PBEsol+DMFT predicts that Mg2Sc2Ni (space group Fmmm) has a long-time d-shell moment in the paramagnet (maximum over sites) of 0.062 μB, a largest instantaneous d-shell moment m$_{inst}$ of 1.018 μB and an effective mass enhancement of 1.070.
TPSSh predicts that Mg3BN3 (space group P4/mmm) (+2% biaxial strain in the (001) plane, other dimensions held) has a calculated band gap of 0.77 eV.
LDA gives NbYO$_4$ (space group #12) a volume per atom of 14.8 Å^3/atom. In the lab, NbYO4 (C2/c) shows a volume of 12.36 Å³/atom (diffraction).
r2SCAN gives Pd$_2$LaCaAs$_2$ (space group #164) (+2.4% uniaxial strain along [11-20]) a min. optical phonon freq. at Γ (imag. as negative) of 66.62 cm-1.
r2SCAN gives Cd$_2$Sn$_2$As$_2$BiSb (space group #5) (+2.4% uniaxial strain along [100]) a volume per atom of 32.5 Å^3/atom.
r2SCAN+D3(BJ) predicts that CBrN (space group Pmmn) (at 2 GPa) (remark: without LO-TO splitting) has a highest optical phonon frequency at Γ of 2250 cm-1. Experiment gives CBrN (Pmmn) at ambient pressure a highest zone-centre phonon of 2190 cm⁻¹ (polycrystal, 78 K, Raman).
HSE06+D3(BJ) gives Cl (space group #69) (at 2 GPa) a volume per atom of 25.4 Å^3/atom. Measurements on Cl (Cmce) at ambient pressure find a volume of 29.12 Å³/atom (160 K, diffraction).
PET-OMat-S (machine-learned potential) gives Al$_2$O$_3$ (space group #36) (+3% biaxial strain in the (001) plane) a volume per atom of 14.1 Å^3/atom. In the lab, unstrained Al2O3 (R-3c) shows a volume of 8.47 Å³/atom (diffraction).